DFT results

HISS gives intermetallic ZrRuAuZn (space group Pmmm, no. 47) (at the lattice parameters of ZrRuRhZn) a calculated bandgap energy of 0.0 eV.
r²SCAN gives Co4HfNbSi4 (space group Cmmm) a bulk resistivity at room temperature of 15 uOhm cm.
r²SCAN gives Na3Ag2F4Br (space group Cm) a mass density of 4.570 g/cm3, a mean distance to the closest neighbouring atom of 2.274 angstrom, an a-axis lattice constant of 10.93 angstrom, a b lattice parameter of 5.200 angstrom, a lattice parameter c of 7.774 angstrom and a conventional unit cell angle β of 133.6 °.
LDA predicts that AgInCl4 (silver indium chloride) (space group I-4, no. 82) (at 6 GPa) (remark: doubtful: it relaxed to a cell whose proportions differ from the given one's by over 8%) has a lowest zone-centre optic mode frequency (negative when imaginary) of 37.21 cm^-1.
RPA@r²SCAN predicts that intermetallic WPtRh (space group I4mm, no. 107) has an enthalpy of formation of -0.2 eV/atom.
MS-B86bl predicts that wurtzite BP (space group P6_3mc, no. 186) has a mean atomic volume of 12 Å³/atom. When BP (F-43m) is measured, the volume is 11.77 Å³/atom (diffraction).
PBEsol gives WV5N3 (space group P3m1) an enthalpy of formation of -0.8 eV/atom.
HISS+SOC predicts that MgAu4Sn (space group F-43m) has a calculated bandgap energy of 0.0 eV.
PBEsol gives Ru4GeSi (space group P4/mmm) an enthalpy of formation of 0.1 eV/atom.
OFR2 gives intermetallic TaMoRuPt (space group Pmmm, no. 47) an enthalpy of formation of -0.4 eV/atom.
AK13 predicts that Na2Li2SSe (space group P4mm) (remark: doubtful) has a hole eff. mass (directional harmonic avg.) of 1.200 m₀.
r²SCAN gives AuRb2CsC4N4 (space group Cc, no. 9) a mean atomic volume of 23 Å³/atom.